At the DFT (PBEsol) level, CaLa2RhO6 (R-3) shows a cell volume per atom of 13.4 Å^3/atom.
According to PBEsol+D3, rhombohedral Cd2BiSbO6 (R-3, no. 148) has a me* of 0.86 m_0.
At the DFT (PBEsol) level, hexagonal calcium lithium arsenide (CaLiAs) (P-6m2, no. 187) (remark: doubtful: the gap is so narrow that the bands may be inverted) shows a me* of 0.59 m_0.
At the HSE06+D3 level, monoclinic C8H8Br4 (P21/c, no. 14) (+2.25% biaxial strain in the (001) plane) shows a cell volume per atom of 14.2 Å^3/atom. Experimentally, unstrained C8H8Br4 (P21/c) has a volume of 13.40 Å³/atom (173 K, diffraction).
According to mBEEF, tetragonal cesium nickel oxide (Cs3NiO2) (P42/mnm, no. 136) has a magnetization M of 0.17 μ_B/atom.
According to DD-RSH-CAM, triclinic C9H7P3 (P-1, no. 2) (-1% biaxial strain in the (001) plane) has a calculated lowest direct band-gap energy E_dir of 2.738 eV.
At the r²SCAN+rVV10 level, orthorhombic calcium indium bromide (CaInBr3) (Pnma, no. 62) shows a me* of 0.64 m_0.
At the evGW@r²SCAN level, rutile SnO2 (P42/mnm) (+1.5% shear strain between [110] and [001]) shows a calculated lowest direct band-gap energy E_dir of 3.614 eV. In the lab, unstrained SnO2 (P42/mnm) shows a band gap of 3.5 eV (approximate).